DFT results

Ti3Ir3Ge2Si in P3, trigonal, lattice fixed to that of Ti3Co3Ge2Si by optB88-vdW → density of states within about 0.2 eV of the Fermi energy 0.581 states/eV per atom
LaOI in P4/nmm by PBE+D3(BJ) → total (electronic + ionic) dielectric constant 13.1
hexagonal CdSe by PBE+D3(BJ) → frequency of the lowest Γ-point optical mode (negative values denote imaginary frequencies) 26.28 1/cm
Ga3PAs2 in I-4m2, tetragonal, lattice fixed to that of Al3PAs2 by DFT-PBE (remark: without LO-TO splitting) → highest phonon wavenumber at q = 0 (without LO–TO splitting) 338 1/cm
21R-SiC in R3m, +1.5% uniaxial strain along [0001] by DFT-PBEsol → average electron effective mass 0.51 m_e [experimental value: unstrained SiC (alpha, wurtzite, P63mc): electron mass 0.6 m_e (300 K)]
thiogallate-type CdAl2S4, under biaxial strain of +2.4% in the (110) plane, other dimensions fixed by DFT-PBEsol → average electron effective mass 0.25 m_e
CdScAlTe4 in I-4, tetragonal by SevenNet-l3i5 (machine-learned potential) → stiffness matrix element C44 13.49 GPa, Poisson's ratio from the Hill-averaged bulk and shear moduli 0.291, polycrystalline longitudinal elastic wave velocity vl 2.795 km s⁻¹, aggregate shear-wave velocity VS 1.517 km s⁻¹, Debye temperature from elastic constants 153.4 K
TiSnSi2O8 in Immm, orthorhombic by DFT-PBEsol → aggregate shear-wave velocity VS 5.187 km s⁻¹, Debye temperature from elastic constants 810.1 K
rutile SnO2 in P42/mnm, tetragonal by PBE+D3(BJ) → calculated Eg (direct) 0.788 eV [experimental value: band gap 3.6 eV (300 K, optical)]
Al2Te3 in P61, hexagonal, external pressure of 2 GPa by PET-OMat-S+D3(BJ) (machine-learned potential) → V/N 28.9 Å^3/atom
GeSiCSn in Pmn21, orthorhombic, ε_[001] = -2%, uniaxial by DFT (LDA) → E_strain 2.982 meV per atom, uniaxial stress σ (positive in tension) -2.677 GPa
TaNbN2 in P-6, +2.25% shear strain between [11-20] and [1-100] by DFT-PBEsol → average nearest-neighbor distance 2.071 Å, shortest Nb–neighbor distance in the first coordination shell 2.034 Å, first-shell Nb bond distance (max.) 2.175 Å